{"formula": "tetradymite-type Sb2SeTe2", "sg": "R-3m", "xc": "B3LYP", "remark": "it relaxed far from the starting structure", "calculated band gap [eV]": 1.4, "lab value": "band gap = 0.34 eV (296 K, optical transmission)"}
{"formula": "magnesium chromite (MgCr2O4)", "sg": "Cmcm", "xc": "r2SCAN0", "spin moment of Cr [μB]": 2.42, "lab value": "MgCr2O4 (phase not stated): ordered moment = 2.63 μB (for Cr, 4.2 K)"}
{"formula": "alpha-gallium nitride", "xc": "RPBE", "lattice constant a [Å]": 3.244, "lattice constant c [Å]": 5.282, "lab value": "a = 3.19, c = 5.19 Å (hexagonal)"}
{"formula": "cubic Laves phase Fe2Lu", "xc": "vdW-DF2", "magnetic moment [μB/atom]": 1.0, "lab value": "saturation moment per atom = 0.967 μB"}
{"formula": "orthorhombic SiS2", "sg": "Ibam", "xc": "PBE", "formation energy [eV/atom]": -0.7, "lab value": "formation enthalpy = -0.8658 eV/atom (298 K)"}
{"formula": "A15 IrTi3", "sg": "Pm-3n", "xc": "RPBE", "spin moment of Ti [μB]": 0.00}
{"formula": "α-silver gallium oxide", "sg": "R-3m", "xc": "LDA", "volume [Å³/atom]": 11, "lab value": "AgGaO2 (Pna21): volume = 13.59 Å³/atom (293 K, diffraction)"}
{"formula": "double perovskite AlCa2O6Ta", "xc": "r2SCAN+D4", "formation energy [eV/atom]": -3.4}
{"formula": "Mn2SiO4", "sg": "Pnma", "xc": "PBEsol", "remark": "in its own antiferromagnetic order", "magnetic moment [μB/atom]": 0.0}
{"formula": "kyawthuite (bismuth antimonate)", "xc": "revPBE+D3", "remark": "without LO-TO splitting", "highest zone-center phonon [cm-1]": 727, "lab value": "highest zone-centre phonon = 783 cm⁻¹ (powder, Raman)"}
{"formula": "chalcopyrite cadmium silicon arsenide", "xc": "revTPSS", "calculated least direct gap [eV]": 0.84, "lab value": "band gap = 1.6 eV (chalcopyrite, 298 K)"}
{"formula": "spinel cobalt chromite", "sg": "Fd-3m", "xc": "optB86b-vdW", "volume [Å³/atom]": 10, "lab value": "volume = 10.34 Å³/atom (diffraction)"}